DFT results

DFT-PBEsol run on ordered Ta0.5Nb0.5N in Amm2 finished: V/N = 10.4 Å³/atom
DFT-PBEsol run on SnZnN2 in P3m1 finished: V/N = 13.5 Å³/atom
vdW-DF-cx run on MnCoSb in I-4m2 (remark: not the ground state) finished: DOS near EF (about ±0.4 eV) = 0.875 states/eV per atom, maximum spin magnetic moment on a single atom = 3.216 Bohr magnetons
DFT-PBE run on CdZn11 in Pmm2, -0.5% biaxial strain in the (100) plane finished: V/N = 15.6 Å³/atom
PET-MAD-S 1.6 (machine-learned potential) run on monoclinic InVO4 in C2/m finished: V/N = 13.8 Å³/atom; vs measured: InVO4 (Cmcm): volume = 13.53 Å³/atom (diffraction)
LAK run on SnMoS4 in Cmmm, external pressure of 2 GPa finished: DOS near EF (about ±0.2 eV) = 0.418 states/eV per atom
PBEsol+D3(BJ) run on SnAg2Au in P-6m2 (remark: doubtful) finished: DOS near EF (about ±0.2 eV) = 0.307 states/eV per atom, ⟨vF⟩ = 10.52 10⁵ m/s
DFT (LDA) run on ZrCr2CN2 in I4mm, (001) plane strained biaxially by -2.4% finished: magnetic moment = 0.61 μB/atom